Calculated properties

| crystal | space group | method | bulk modulus B_0 [GPa] | expt. |
|---|---|---|---|---|
| Y12FeCo4Pb | Immm | r2SCAN meta-GGA | 55 | - |
| MoGaB | Cmcm | r2SCAN meta-GGA | 226 | - |
| RuRe2O6 | P42/mnm | r2SCAN meta-GGA | 298 | - |
| Ba2Rh5B4 | Fmmm | r2SCAN meta-GGA | 148 | - |
| HgAuTe2 | P21/c | r²SCAN+rVV10 | 35 | - |
| NiPd2Zn | P4/mmm | r2SCAN meta-GGA | 173 | - |
| Sc3Co3RuPd2In3 | Imm2 | r2SCAN meta-GGA | 124 | - |
| BaFe2As2 | I4/mmm | r2SCAN meta-GGA | 60 | bulk modulus 65.7 GPa (tetragonal ThCr2Si2-type, 300 K, high-pressure synchrotron powder XRD) |
| CuCrS2 | R3m | r2SCAN meta-GGA | 101 | - |
| PtCrO4 | I41md | r2SCAN meta-GGA | 253 | - |
| Mn2Pd5Au5 | C2/m | r2SCAN meta-GGA | 159 | - |
| VO2F | Cc | r2SCAN meta-GGA | 33 | - |